Simulation summary

Task: estimate the BLYP result for InAl2NAs2 (space group Imm2).
Answer: calculated band gap 0.00 eV

Task: estimate the DFT (PBEsol) result for VNb2 (space group I4/mmm).
Answer: calculated band gap 0.00 eV

Q: What does WC give for TiCu3 (space group Pmmn) (-2% uniaxial strain along [010])?
A: The calculated band gap is 0.00 eV.

Task: estimate the rev-vdW-DF2 result for CuP (space group Cmcm) (on the lattice of RuP).
Answer: calculated band gap 0.00 eV

Task: estimate the r2SCAN-L result for LuTaN2O (space group Ima2) (on the lattice of LaTaN2O).
Answer: calculated band gap 1.85 eV

Task: estimate the HSE06 hybrid DFT result for GaAl2BN4 (space group I-42m) (-2% biaxial strain in the (001) plane).
Answer: calculated band gap 4.51 eV

Q: What does N12 give for RbHgInF6 (space group P312)?
A: The calculated band gap is 3.41 eV.

Q: What does HSE06 hybrid DFT give for Sr4SbBiO (space group I4mm)?
A: The calculated band gap is 1.57 eV.

Task: estimate the N12-SX result for MgZn4Te5 (space group I-4m2).
Answer: calculated band gap 2.36 eV

Task: estimate the HSE06 hybrid DFT result for BiTaO4 (space group I41/amd).
Answer: calculated band gap 4.04 eV
Measurements on BiTaO4 (phase not stated) find a band gap of 2.7 eV.

Task: estimate the HSE06 hybrid DFT result for CoTeI (space group Pmmn) (at 3 GPa).
Answer: calculated band gap 0.00 eV

Task: estimate the DFT-LDA result for V2Al3 (space group C2/m) (+2% uniaxial strain along [001]).
Answer: calculated band gap 0.00 eV

Task: estimate the GW (G0W0 from HSE06) result for hexagonal Na3Sb (space group P63/mmc).
Answer: calculated band gap 1.41 eV
When it is measured, the band gap is 1.1 eV (hexagonal, Na3As type, n-type).

Q: What does optPBE-vdW give for Hf2Zr2N3 (space group I4/mmm)?
A: The calculated band gap is 0.00 eV.

Q: What does HSE06 hybrid DFT give for MgZnSe2 (space group R3m)?
A: The calculated band gap is 2.74 eV.

Q: What does DFT (PBEsol) give for Ru2C (space group Pnnm) (on the lattice of Co2C)?
A: The calculated band gap is 0.00 eV.

Task: estimate the DD-PBE0 result for SrZnC2O6 (space group R-3) (+1.5% biaxial strain in the (10-10) plane).
Answer: calculated band gap 7.97 eV

Task: estimate the HSEsol result for V6Nb (space group R-3) (remark: doubtful: it relaxed to a cell whose proportions differ from the given one's by over 8%).
Answer: calculated band gap 0.00 eV

Task: estimate the HSE06 hybrid DFT result for NbMn4Al (space group F-43m).
Answer: calculated band gap 0.00 eV

Q: What does HSE12 give for molybdenum mononitride (space group P63/mmc) (+1.5% uniaxial strain along [0001], other dimensions held)?
A: The calculated band gap is 0.00 eV.
Measurements on unstrained MoN (P63mc) find a band gap of 0 eV (a metal, no gap).

Task: estimate the SCAN result for TaSi (space group P-6m2) (on the lattice of TaAs).
Answer: calculated band gap 0.00 eV

Task: estimate the revTPSS result for SrGeP2O8 (space group C2/m).
Answer: calculated band gap 4.80 eV

Task: estimate the HSE03 result for NbAu5 (space group Cmmm).
Answer: calculated band gap 0.00 eV

Q: What does HISS give for Mg3Zn4O7 (space group R3m)?
A: The calculated band gap is 3.90 eV.

Q: What does GW (G0W0 from PBEsol) give for ScCd3AlO6 (space group R3m) (on the lattice of ScZn3AlO6)?
A: The calculated band gap is 2.39 eV.

Task: estimate the DD-RSH-CAM result for MgCa2S3 (space group Immm).
Answer: calculated band gap 4.39 eV

Q: What does QSGW give for h-boron nitride (+1.5% uniaxial strain along [1-100])?
A: The calculated band gap is 6.82 eV.
Experimentally, unstrained BN (hexagonal, P63/mmc) has a band gap of 6.4 eV (approximate).

Q: What does HSE12s give for AuPbTeF (space group P4/nmm) (at 6 GPa)?
A: The calculated band gap is 0.87 eV.

Q: What does rVV10 give for Ag2TeCl6 (space group R-3)?
A: The calculated band gap is 2.20 eV.

Task: estimate the AM05 result for YRh2Sn (space group I4/mmm).
Answer: calculated band gap 0.00 eV

Task: estimate the BLYP result for Ca2PtAuN (space group P4/mmm) (on the lattice of Ca2NiAuN).
Answer: calculated band gap 0.00 eV

Q: What does HSE06+D3(BJ) give for CuC2N2Se2 (space group P-1)?
A: The calculated band gap is 1.37 eV.